Computed values

## BiSbSe2Te [R3m, no. 160]
PBEsol results
harmonic mean of the directional hole effective masses: 0.121 m_e

## ordered K0.5Na0.5Cl [P-3m1, no. 164], +0.75% biaxial strain in the (0001) plane
PBE results
lowest ω_opt(Γ) (< 0 if imaginary): 89.43 cm^-1
ε∞ (isotropic average): 2.385

## layered hexagonal AlN [P63/mmc, no. 194], started as P63/mmc
PBEsol results
vt (polycrystal): 5.934 km s⁻¹
Debye temperature from elastic wave velocities: 915.5 K
observed: AlN (P63mc): transverse speed of sound = 6.4 km/s (from the single-crystal elastic constants); AlN (wurtzite, P63mc): Debye temperature = 1150 K

## AgAlCuPt [Pmmm, no. 47], at 9 GPa
PBE results
mean atomic volume: 14 A^3/atom

## Fe4Co3Ni [Cmmm], +1.5% shear strain between [100] and [010]
PBEsol results
average nearest-neighbor distance: 2.410 Å
shortest Fe–X distance (X in the first shell): 2.405 Å
d_max from Fe to its first coordination shell: 2.848 Å

## Cd2GaTb [Fm-3m, no. 225]
PBEsol results
avg. Fermi velocity vF: 1.369 10⁵ m/s
electron spin polarization in an energy window around EF: -77.88 %
max. atomic spin moment ms: 5.622 μ_B

## Cd3ZnS3Se [Imm2]
PET-OMat-S (machine-learned potential) results
compression modulus: 54 GPa

## H2PbFe2As2O10 [C2/m]
LDA results
N(E) within ~0.4 eV of EF: 0.382 states/eV per atom
electron spin polarization in an energy window around EF: -74.33 %
max. atomic spin moment ms: 2.566 μ_B

## SrPd2AsBi [I4mm]
PET-MAD-S 1.6 (machine-learned potential) results
formation energy: -0.7 eV atom⁻¹

## Ba2Hf3O9Sr [P4/mmm, no. 123]
revPBE results
average electron effective mass: 0.48 m_e

## C9GeSn6 [R3m, no. 160]
RPBE results
formation energy: 1.1 eV atom⁻¹

## Al4AsBa2P3 [P21, no. 4], -0.5% uniaxial strain along [100]
PBE+D4 results
average electron effective mass: 0.49 m_e